DFT results

VCuI2F (P2/m) was studied in DFT (PBEsol), where its net magnetization equals 0.00 μB per atom.
orthorhombic Ni2CoMn (Pmmm) was studied in DFT (PBEsol) (remark: not the ground state), where its net magnetization equals 1.35 μB per atom.
Within DFT (PBE), Rb2OsCl3Br3 (Fmm2) (on the lattice of K2OsCl3Br3) is found to have a net magnetization of 0.22 μB per atom.
orthorhombic Ni2Pd3PtFe2 (Amm2) (fixed Fe2CoPd3Ni2 cell) was studied in DFT (PBE), where its net magnetization equals 1.11 μB per atom.
Within r2SCAN meta-GGA, triclinic V2MnP4O14 (P-1) is found to have a net magnetization of 0.43 μB per atom.
Within DFT (PBE), trigonal NiZn2O3 (P-3m1) ((0001) biaxial strain, ε∥ = -3%, ε⊥ = 0) is found to have a net magnetization of 0.00 μB per atom.
Within DFT (PBEsol), Li2MgMn3O8 (R-3m) (+2.4% uniaxial strain along [0001]) is found to have a net magnetization of 0.64 μB per atom. Measurements on Li2MgMn3O8 (P4332) find a net moment of 0.643 μB/atom (roughly, at 1.8 K, by magnetisation measurements, on a polycrystal).
tetragonal BiMnCs (P4/nmm) (fixed RbMnBi cell) was studied in HSE06 hybrid DFT, where its net magnetization equals 0.00 μB per atom.